Calculated properties

Experimentally, AlSb (phase not stated) has a band gap of 1.6 eV (indirect, approximate absorption edge, optical absorption). With LDA, we obtain for wurtzite aluminium antimonide (space group P6$_3$mc) a calculated band gap of 1.0 eV.
Calculations on BaPt$_2$S$_3$ (space group P4$_1$2$_1$2) (+1.6% (001) biaxial strain) with HSE06@PBE yield a calculated smallest direct gap of 2.267 eV.
Measurements on BN (P63/mmc) find a band gap of 6.4 eV (hexagonal, approximate). Calculations on h-boron nitride (space group P6$_3$/mmc) with GW (G0W0@LDA) yield a calculated band gap of 4.9 eV.
With GGA-PBE, we obtain for K$_4$SnS$_4$ (space group P$\bar{4}$3m) (-0.75% (001) biaxial strain) an electron effective mass of 0.42 electron masses.
With GGA-PBE, we obtain for RuCu$_3$ (space group P4/mmm) a calculated band gap of 0.0 eV.
Experimentally, ZnTe (F-43m) has a bulk modulus of 51 GPa. Calculations on ZnTe (zinc telluride) (space group F$\bar{4}$3m) with PET-MAD-S 1.6 (machine-learned potential) yield a bulk modulus of 47 GPa.
With GGA-PBEsol, we obtain for Al$_3$As$_2$Sb (space group P3m1) (uniaxially strained by -1.5% along [1$\bar{1}$00]) an energy relative to the unstrained cell of 1.671 meV/atom and a uniaxial stress, positive in tension of -1.400 GPa.
With GGA-PBEsol, we obtain for a sheet of TaS2 (-1.5% biaxial strain in its plane) a mean distance to the nearest neighbour of 2.449 Å, a height between the outermost atoms of 3.150 Å, a shortest distance from S to its first shell of neighbours of 2.449 Å and a longest distance from S to its first shell of neighbours of 2.449 Å.
Experiment gives unstrained Si3N4 (α, P31c) a = 7.748, c = 5.618 Å (298 K) and a density of 3.2 g/cm³ (300 K). With GGA-PBEsol, we obtain for alpha-trisilicon tetranitride (space group P31c) (-2.25% (0001) biaxial strain) a lattice constant a of 7.599 Å, a lattice constant c of 5.714 Å, a density of 3.261 g/cm³, a mean distance to the nearest neighbour of 1.716 Å, a shortest distance from N to its first shell of neighbours of 1.707 Å and a longest distance from N to its first shell of neighbours of 1.743 Å.
Calculations on InAlAsBi (space group Pmm2) (-2% (100) biaxial strain) with PBEsol+D3 yield a volume of 29 Å³ per atom.
With GGA-PBE, we obtain for SrBaOsO$_4$ (space group I4mm) (remark: doubtful: it includes the strain energy of another functional's geometry) a formation energy of -2.0 eV per atom.
In the lab, unstrained KNbO3 (R3m) shows a highest zone-centre phonon of 600 cm⁻¹ (A1(TO) frequency). Calculations on rhombohedral potassium metaniobate (uniaxially strained by -1.6% along [11$\bar{2}$0]) with PET-OMAD-S (machine-learned potential) (remark: without LO-TO splitting) yield a highest zone-center phonon of 577 cm⁻¹.
When LaIrSi3 (I4mm) is measured, the volume is 17.99 Å³/atom (diffraction). Calculations on LaIrSi$_3$ (space group I4mm) with AM05 yield a volume of 18 Å³ per atom.
Calculations on Be$_3$Zn$_3$S$_4$Se$_2$ (space group Cm) (uniaxially strained by +0.5% along [001]) with GGA-PBEsol yield a hole mass (harmonic mean over directions) of 0.402 m_e.
When Fe2TiO4 (Fd-3m) is measured, the volume is 11.14 Å³/atom (diffraction). Calculations on Fe$_2$TiO$_4$ (ferrous orthotitanate) (space group Fd$\bar{3}$m) with GGA-PBE yield a volume of 11 Å³ per atom.
With GGA-PBE, we obtain for WMoSe2Te2 (space group P-6m2) (+1.2% biaxial strain in the (0001) plane) (remark: doubtful: it includes the strain energy of another functional's geometry) an energy relative to the unstrained cell of -12.93 meV/atom.
With GGA-PBE, we obtain for HfMo$_2$N$_3$ (space group P6$_3$/mmc) (+3% (11$\bar{2}$0) biaxial strain) a density of states within about 0.4 eV of the Fermi level of 0.370 states/eV per atom.
Calculations on PbMg$_2$N$_2$ (space group P$\bar{3}$m1) (constrained to the CaMg$_2$N$_2$ lattice) with GGA-PBE (remark: without LO-TO splitting) yield a highest zone-center phonon of 505 cm⁻¹.
Calculations on ferroelectric SnPS$_3$ with r²SCAN yield a calculated band gap of 2.2 eV.
With rev-vdW-DF2, we obtain for MoReTe$_4$ (space group P$\bar{6}$m2) a density of states within about 0.2 eV of the Fermi level of 0.623 states/eV per atom, a spin polarisation near the Fermi level of 13.78 % and a largest spin moment on one atom of 0.337 μB.
Calculations on PbAl2ZrO6 (space group P4/mmm) with r²SCAN yield a density of 7.315 g/cm³, a mean distance to the nearest neighbour of 1.986 Å, a lattice constant a of 3.695 Å, a lattice constant c of 7.455 Å and a mean distance from the Pb site to its 12 nearest neighbours of 2.749 Å.
With GGA-PBEsol, we obtain for CdHgBe2S4 (space group P3m1) (-1.5% uniaxial strain along [0001]) an energy relative to the unstrained cell of 1.782 meV/atom and a uniaxial stress, positive in tension of -1.957 GPa.
Calculations on CuTiS$_2$ (space group P$\bar{3}$m1) with GGA-PBE yield a formation energy of -0.9 eV per atom.
With r²SCAN, we obtain for nitratine (nitrate of soda) a calculated band gap of 3.6 eV.